La2NiTiO6 (space group P4/mmm, #123) was studied in SevenNet-l3i5 (machine-learned potential), where its average volume per atom equals 12.2 Å³ per atom.
rocksalt SnSe was studied in PET-OMAD-S (machine-learned potential), where its average volume per atom equals 26.3 Å³ per atom. Experiment gives SnSe (Fm-3m) a volume of 27.27 Å³/atom (diffraction).
ScTaPtZn (space group P4mm, #99) was studied in r²SCAN, where its average volume per atom equals 17.1 Å³ per atom.
Within SevenNet-l3i5+D3(BJ) (machine-learned potential), HgS (space group P63mc, #186) ((10-10)-plane biaxial strain: -0.5%) is found to have an average volume per atom of 26.0 Å³ per atom. Experiment gives unstrained HgS (F-43m) a volume of 25.05 Å³/atom (diffraction).
Within GGA-PBE, YbMg2Bi2 (space group P-3m1, #164) is found to have an average volume per atom of 30.1 Å³ per atom. Experimentally, it has a volume of 29.57 Å³/atom (173 K, diffraction).
Within GGA-PBEsol, NbTi3Si3Ge (space group Pm, #6) is found to have an average volume per atom of 14.8 Å³ per atom.
MgZrTa2O8 (space group Cm) was studied in SevenNet-0+D3(BJ) (machine-learned potential), where its average volume per atom equals 12.7 Å³ per atom.
3R-WS2 (space group R3m) (-2.4% biaxial strain in the (0001) plane) was studied in PET-OMAD-S+D3(BJ) (machine-learned potential), where its average volume per atom equals 15.8 Å³ per atom. In experiments on unstrained WS2 (R3m), the volume is 17.74 Å³/atom (diffraction).
Within GGA-PBEsol, 4H-BaRuO3 (space group P63/mmc) (+2% biaxial strain in the (0001) plane) is found to have an average volume per atom of 13.5 Å³ per atom. In experiments on unstrained BaRuO3 (R-3m), the volume is 13.78 Å³/atom (diffraction).
hexagonal-diamond Ge (space group P63/mmc) was studied in rev-vdW-DF2, where its average volume per atom equals 23.9 Å³ per atom. Experimentally, Ge (Fd-3m) has a volume of 22.63 Å³/atom (298 K, diffraction).
HfN (space group P63/mmc, #194) was studied in LDA, where its average volume per atom equals 11.6 Å³ per atom. Experimentally, HfN (Fm-3m) has a volume of 11.53 Å³/atom (diffraction).
Within PBE+D3(BJ), ordered NbW0.5Mo0.5Se4 (space group Pmm2, #25) (under uniaxial strain of -0.75% in the [001] direction) is found to have an average volume per atom of 20.3 Å³ per atom.